Calculated properties

MS2 predicts that orthorhombic AgCuPdSn(100) (Pmn2<sub>1</sub>) (6.8 Å film) has an E<sub>vac</sub> − E<sub>F</sub> of 4.66 eV.
r²SCAN predicts that the (100) surface of GeAs (I4mm) (13.1 Å film) has an E<sub>vac</sub> − E<sub>F</sub> of 5.00 eV.
LDA predicts that a slab cut parallel to the (111) plane of CoSi<sub>2</sub> (about 12 Å thick, with V for the outermost Si) has an E<sub>vac</sub> − E<sub>F</sub> of 3.69 eV.
PW91 gives MnP-type IrSi(100) (Pnma) (16.7 Å film) an E<sub>vac</sub> − E<sub>F</sub> of 4.98 eV. Measurements on IrSi (Pnma) find a work function of 5.08 eV (photoemission in UHV).